1T-HfSe2 (P-3m1) was studied in r²SCAN, where its electron effective mass equals 0.49 m_e.
Pt2Si3 (P63/mmc) (pressurized to 12 GPa) was studied in AM05, where its cell volume per atom equals 15 Å³/atom.
Within PET-OMat-S (machine-learned potential), Sc5YGaN7 (R3m) (remark: without LO-TO splitting) is found to have a top zone-centre optical mode of 628 cm-1.
Co5NiSe8 (F-43m) was studied in GGA-PBEsol, where its cell volume per atom equals 16 Å³/atom.
In2Mg2O5 (P-3m1) was studied in TM, where its electron effective mass equals 0.26 m_e.
Within EAM (force field), FePd3 (I4/mmm) is found to have a bulk modulus B of 198 GPa. When FePd3 (atomically ordered cubic (Cu3Au type), Pm-3m) is measured, the bulk modulus is 188 GPa (single crystal, high-pressure single-crystal neutron diffraction).
Mn2IrO4 (Imma) (ordered, space group Imma, 62% unlike pairs) was studied in DFT-LDA (remark: not the ground state), where its magnetic moment per atom equals 1.0 μB/atom.
Within GGA-PBEsol, In3Ga3N3PAs2 (P1) is found to have a DOS within ~0.4 eV of EF of 0.186 states/eV per atom.
Within N12, MnFe6 (C2/m) ([010] axis strained uniaxially by +2%) (remark: not the ground state; doubtful) is found to have a magnetic moment per atom of 0.6 μB/atom.
Within GGA-PBEsol, ScMn6Al2Ge4 (P-6m2) (spins alternating (0001) planes) is found to have a cell volume per atom of 13 Å³/atom.
monoclinic AgCNS ([100] axis strained uniaxially by +3%) was studied in r²SCAN, where its distance from sulfur to the furthest atom in its first coordination sphere equals 1.639 angstrom and its average strain perpendicular to the loading direction equals -1.143 %.
LiNCO (Pm) was studied in r2SCAN50, where its strong-absorption edge at α = 10 × 10⁴ cm⁻¹ equals 9.218 eV, its R at 589 nm equals 5.959 %, its refractive index n (λ = 589 nm) equals 1.646, its k at 589 nm equals 0.000, its refractive index n (λ = 193 nm) equals 1.815 and its k at 193 nm equals 0.000.
SnPb4CGe4 (I-4m2) was studied in SevenNet-l3i5 (machine-learned potential), where its bulk modulus B equals 50 GPa.
AlOBr (Pmmn) was studied in rev-vdW-DF2, where its Voigt–Reuss–Hill shear modulus equals 32.88 GPa, its Hill-averaged Young's modulus equals 80.62 GPa and its Poisson's ratio (Voigt–Reuss–Hill average) equals 0.226.
Ti2Nb3Cu5 (P4/mmm) was studied in r2SCAN+rVV10, where its formation energy from the elements equals 0.0 eV atom⁻¹.
hexagonal diamond Sn was studied in GGA-PBEsol, where its DOS within ~0.2 eV of EF equals 0.052 states/eV per atom, its Voigt–Reuss–Hill shear modulus equals 22.75 GPa, its Hill-averaged Young's modulus equals 57.89 GPa, its C11 equals 75.73 GPa, its C12 equals 29.75 GPa and its C13 equals 20.48 GPa. In the lab, Sn (I41/amd) shows a shear modulus of 20.8 GPa (polycrystal, rolled) and a Young's modulus of 55 GPa (298 K).